Simulation summary

revPBE predicts that GeMn3 in Pm-3m (at the lattice parameters of Ni3Ge) has a density of electronic states g(E) within roughly 0.2 eV on either side of the Fermi level of 1.032 states/eV per atom, an average Fermi velocity of 2.031 10⁵ m/s, a spin polarisation in the vicinity of the Fermi level of 54.96 % and a largest single-site spin moment (m_max) of 1.727 μ_B. Experiment gives GeMn3 (P63/mmc) an ordered moment of 2.2 μB (for Mn, give or take 0.1, at 10 K, by polarised neutron diffraction, on a single crystal).
PBEsol gives ordered Sn0.25Ge0.75 in P-3m1 a cell parameter a of 4.162 Å, a c-axis length of 13.69 Å, a crystallographic density Dx of 5.443 g/cm³, a mean NN distance of 2.500 Å, a distance from germanium to the closest atom in its first coordination shell of 2.459 Å and a longest Ge bond length in the first coordination shell of 2.593 Å.